Calculated properties

Ga6Cr2Ta3 (Pmmn) | DFT-PBE | magnetic moment: 0.07 μB/atom
PrCd3 (R-3m), biaxially strained by -1% in the (0001) plane | DFT (LDA) | maximum site-projected spin moment: 2.205 μB
CrTiN2 (P4/mmm), biaxially strained by +2.4% in the (110) plane | DFT (LDA) | average DOS within approximately ±0.2 eV of the Fermi level: 0.504 states/eV per atom | ⟨vF⟩: 4.252 10⁵ m/s | spin polarization P close to the Fermi level: 20.96 % | maximum site-projected spin moment: 2.139 μB | E(ε) − E(0): 20.85 meV per atom | average in-plane stress (σxx + σyy)/2 (tensile > 0): 15.07 GPa
GeSe2, sheet | DFT-PBEsol (remark: without LO-TO splitting) | highest-frequency Γ mode without LO–TO splitting: 281 cm-1
HfZrBa2O6 (Fm-3m) | MACE-MPA-0 (machine-learned potential) | E_form: -3.45 eV/atom
Ge2SSe (R-3m) | MACE-MPA-0 (machine-learned potential) | Voigt–Reuss–Hill shear modulus: 32.61 GPa | Young's modulus (Voigt–Reuss–Hill average): 83.86 GPa | C11: 106.3 GPa | C12: 35.96 GPa | C13: 53.01 GPa | C33: 90.23 GPa
GaInLa2O6 (R3) | MACE-MPA-0 (machine-learned potential) | softest optical mode frequency at q = 0 (negative if unstable): 113.2 cm-1
monoclinic tungsten diphosphide | DFT-r2SCAN | lattice parameter a: 8.482 Å | unit-cell parameter b: 3.192 Å | length of lattice vector c: 7.475 Å | ρ: 9.249 g cm⁻³ | mean nearest-neighbour distance: 2.384 Å | conventional unit cell angle β: 119.3 deg; vs experiment: a = 8.49, b = 3.162, c = 7.456 Å (alpha, monoclinic OsGe2-type, single crystal, single-crystal X-ray diffraction, on the paper's own axes), density 9.3 g/cm³ (α)
face-centered cubic silver | optB88-vdW | average DOS within approximately ±0.2 eV of the Fermi level: 0.273 states/eV per atom | ⟨vF⟩: 14.13 10⁵ m/s | Voigt–Reuss–Hill shear modulus: 26.18 GPa | Young's modulus (Voigt–Reuss–Hill average): 71.64 GPa | C11: 109.0 GPa | C12: 81.50 GPa; vs experiment: shear modulus 30 GPa (bulk), Young's modulus 80 GPa (fcc, 293 K), C11 120 GPa (fcc, single crystal, 298 K), C12 89.7 GPa (single crystal, 293 K, isothermal)
vanadium pentasulfide (V2S5) (P2/m), at a pressure of 1.5 GPa | DFT (LDA) | average DOS within approximately ±0.2 eV of the Fermi level: 0.651 states/eV per atom | spin polarization P close to the Fermi level: 15.76 % | maximum site-projected spin moment: 0.351 μB
GeSi5 (P3m1), biaxially strained by +1.5% in the (0001) plane | GW (G0W0@PBE) | computed min. direct gap: 1.611 eV
W3TaO8 (P2/m) | PET-OMAD-S (machine-learned potential) | softest optical mode frequency at q = 0 (negative if unstable): 88.91 cm-1
CoRhRuTa (Pmmm), +1.5% [010] uniaxial strain | DFT-PBEsol | average DOS within approximately ±0.2 eV of the Fermi level: 0.909 states/eV per atom | ⟨vF⟩: 3.788 10⁵ m/s | E(ε) − E(0): 2.372 meV per atom | stress along the uniaxial loading direction (positive for tension): 3.759 GPa
hexagonal zinc selenide, biaxially strained by +1.5% in the (0001) plane | DFT-PBE | computed min. direct gap: 1.157 eV; vs experiment: unstrained ZnSe (wurtzite, P63mc): band gap 2.83 eV (300 K, direct)
GeSi2C2Sn (Imm2), biaxially strained by -0.75% in the (010) plane | PET-OMat-S (machine-learned potential) | volume: 15.2 Å³ per atom
GePdO2 (P4/mmm) | DFT-PBEsol | C13: 75.55 GPa | C33: 137.9 GPa | C44: 3.43 GPa | Poisson's ratio νH in the Hill approximation: 0.405
PtNa2O2 (Immm), biaxially strained by -2.4% in the (001) plane | HSE06@PBE | computed Eg: 3.14 eV
Hf2GeSiTe2 (P-4m2), biaxially strained by +2% in the (001) plane | DFT-PBEsol | lattice parameter a: 3.775 Å | mean nearest-neighbour distance: 2.796 Å | minimum distance from Si to its nearest neighbors: 2.669 Å | largest Si–ligand distance in the first coordination shell: 2.810 Å
Tl2Ga2S3Te, sheet | DFT-PBEsol (remark: doubtful) | CBM depth below vacuum: 4.85 eV
InBC (P6_3/mmc) | DFT-r2SCAN | average DOS within approximately ±0.2 eV of the Fermi level: 0.234 states/eV per atom
B11 ZrAg (P4/nmm) | DFT-PBEsol | softest optical mode frequency at q = 0 (negative if unstable): 129.0 cm-1
Cd4S2SeTe (P3m1) | DFT-PBEsol | lattice parameter a: 4.281 Å | length of lattice vector c: 14.04 Å | ρ: 5.367 g cm⁻³ | mean nearest-neighbour distance: 2.577 Å
Ti2SrPbO6 (P4mm) | DFT-PBEsol | volume: 12.0 Å³ per atom
Zn3MgS2Se2 (Amm2) | revPBE (remark: doubtful: it includes the strain energy of another functional's geometry) | E_form: -0.84 eV/atom
ScTe (Fm-3m), on the lattice of ScSe | LDA+SOC (remark: without LO-TO splitting) | highest-frequency Γ mode without LO–TO splitting: 325 cm-1
Al2AsPO8 (P222) | PBE+D3(BJ) | lattice parameter a: 4.802 Å | unit-cell parameter b: 5.052 Å | length of lattice vector c: 7.239 Å | ρ: 2.722 g cm⁻³ | mean nearest-neighbour distance: 1.684 Å | minimum distance from P to its nearest neighbors: 1.571 Å
wurtzite indium nitride (P6_3mc), biaxially strained by +0.8% in the (0001) plane | GFN1-xTB (tight binding) | E(ε) − E(0): 0.921 meV per atom | average in-plane stress (σxx + σyy)/2 (tensile > 0): 1.058 GPa
hexagonal lanthanum oxide | MACE-MPA-0 (machine-learned potential) (remark: without LO-TO splitting) | highest-frequency Γ mode without LO–TO splitting: 407 cm-1; vs experiment: highest zone-centre phonon 408 cm⁻¹ (single crystal, Raman spectroscopy)
Cu3Ni3In2Sb2 (Pmm2), -3.6% biaxial strain in the (001) plane | PET-MAD-S 1.6 (machine-learned potential) | volume: 15.6 Å³ per atom
Sc2BeP2S (P-6m2) | rSCAN (remark: doubtful: it includes the strain energy of another functional's geometry) | E_form: -1.15 eV/atom
hafnium silicate (HfSiO4) (Fmmm) | SevenNet-0 (machine-learned potential) | E_form: -3.05 eV/atom; vs experiment: HfSiO4 (hafnon (zircon structure), I41/amd): formation enthalpy -2050.6 kJ/mol (298 K, drop solution calorimetry)
ZnCdSSe (P3m1), under biaxial strain of -3% in the (0001) plane, other dimensions fixed | DFT-PBE | electron band mass: 0.12 m₀